First-principles data

Within HSE06, RhTe2Br in C2/m is found to have a calculated minimum direct energy gap of 1.25 eV, a calculated band gap including spin-orbit coupling of 0.54 eV and a calculated minimum direct band gap with spin-orbit coupling of 1.08 eV.

Within r2SCAN, BiCuNiSe₃ (bismuth copper nickel selenide) in P2₁2₁2₁, orthorhombic is found to have a calculated minimum direct energy gap of 0.39 eV and a calculated band gap including spin-orbit coupling of 0.26 eV.

Ac3BiSn4O14 in R-3m was studied in HSE06, where its calculated minimum direct energy gap equals 4.35 eV, its calculated band gap including spin-orbit coupling equals 4.05 eV and its calculated minimum direct band gap with spin-orbit coupling equals 4.31 eV.

Within HSE06, Sr₂ZnIrO₆ (strontium zinc iridium oxide) in P1̄, triclinic is found to have a calculated minimum direct energy gap of 2.04 eV.

Within r2SCAN+rVV10, C₂H₁₀K₄N₂OPbSe₄ in P1̄, triclinic is found to have a calculated minimum direct energy gap of 1.66 eV and a calculated band gap including spin-orbit coupling of 1.63 eV.

magnesium scandium sulfide in Fd3̄m, cubic was studied in GW (G0W0@r2SCAN), where its calculated minimum direct energy gap equals 3.38 eV, its quasiparticle weight at the valence band maximum equals 0.76 and its quasiparticle weight at the conduction band minimum equals 0.76. As measured, MgSc2S4 (Fd-3m) has a band gap of 3.0 eV (powder, 300 K, optical).

Cs₂RbWF₆ (cesium rubidium tungsten fluoride) in Fm3̄m, cubic was studied in HSE06, where its calculated minimum direct energy gap equals 2.88 eV.

Within r2SCAN+rVV10, HgTl4OSe in P21/m is found to have a calculated minimum direct energy gap of 0.85 eV and a calculated band gap including spin-orbit coupling of 0.59 eV.

NaLa6FeI12 in R-3 was studied in HSE06, where its calculated minimum direct energy gap equals 1.69 eV and its calculated band gap including spin-orbit coupling equals 1.62 eV.

Within GW (G0W0@r2SCAN), monoclinic Sr₂ScSbO₆ is found to have a calculated minimum direct energy gap of 6.56 eV, a quasiparticle weight at the valence band maximum of 0.78, a quasiparticle weight at the conduction band minimum of 0.83, a calculated band gap including spin-orbit coupling of 6.57 eV and a calculated minimum direct band gap with spin-orbit coupling of 6.57 eV.

Within HSE06, Tl₂NiPtO₆ (thallium nickel platinum oxide) in C2/m, monoclinic is found to have a calculated minimum direct energy gap of 1.43 eV.

zinc difluoride in Cmce, orthorhombic was studied in HSE06, where its calculated minimum direct energy gap equals 6.53 eV and its calculated band gap including spin-orbit coupling equals 6.52 eV. As measured, ZnF2 (P42/mnm) has a band gap of 7.0 eV.

Within HSE06, Be3N2 in P63/mmc is found to have a calculated minimum direct energy gap of 6.16 eV and a calculated band gap including spin-orbit coupling of 4.64 eV. Measurements on Be3N2 (Ia-3) find a band gap of 3.8 eV (film, ellipsometry).

intermetallic Sr₂Sn in Pnma, orthorhombic was studied in HSE06, where its calculated minimum direct energy gap equals 0.59 eV, its calculated band gap including spin-orbit coupling equals 0.56 eV and its calculated minimum direct band gap with spin-orbit coupling equals 0.56 eV.

RaVF6 in C2/m was studied in r2SCAN+U, where its calculated minimum direct energy gap equals 1.42 eV and its calculated band gap including spin-orbit coupling equals 1.35 eV.

Within r2SCAN+rVV10, Cs3Tb3PuS8 in R-3m (remark: 4f levels left out) is found to have a calculated minimum direct energy gap of 0.96 eV and a calculated band gap including spin-orbit coupling of 0.90 eV.